Computed values

Compound; Space group; System; measured; Method; Remark; Result
A15 AuTa3; Pm-3n; -1.2% uniaxial strain along [110]; -; CHGNet 0.3.0 (machine-learned potential); -; "energy relative to the unstrained cell 0.793 meV/atom; uniaxial stress, positive in tension -1.197 GPa"
CaO9Ta7; P4/mmm; -; -; DFT-HSE06; -; volume 12 Å³/atom
CrPt4Au3; I4/mmm; -; -; DFT-r2SCAN; -; net magnetic moment 0.4 μB/atom
I5LiNa4; R-3m; -; -; SevenNet-0 (machine-learned potential); -; bulk modulus 15 GPa
LaZrP2; R-3m; -; -; DFT-HSE06; -; computed band gap 0.0 eV
Pb4SeTe4Zn; Cm; -; -; DFT-PBEsol; -; "shear modulus (Hill average) 10.96 GPa; Young's modulus (Hill average) 27.78 GPa; Poisson's ratio (Hill average) 0.268; longitudinal speed of sound in a polycrystal 2.082 km/s; transverse speed of sound in a polycrystal 1.172 km/s; elastic Debye temperature 123.7 K"
C10H2F4O2S; P-1; -; -; r2SCAN+D3(BJ); -; formation energy -0.5 eV/atom
C14H8S2; P2_1/c; -; volume = 11.02 Å³/atom (123 K, diffraction); DFT (LDA); -; volume 10 Å³/atom
S3SnZn; R-3; -; -; DFT-PBEsol; -; "hole mass (harmonic mean over directions) 0.501 m_e; shear modulus (Hill average) 16.71 GPa; Young's modulus (Hill average) 43.38 GPa; elastic constant C11 132.1 GPa; elastic constant C12 50.36 GPa"
C4Cl3CoO4Si; R3; -; -; PET-OMat-S+D3(BJ) (machine-learned potential); -; volume 19 Å³/atom
C20H28Se4; P-1; -; -; SevenNet-l3i5 (machine-learned potential); doubtful: it includes the strain energy of another functional's geometry; formation energy -0.1 eV/atom
As2Be; C2/c; at 8 GPa; -; revPBE0; -; computed smallest direct gap 1.781 eV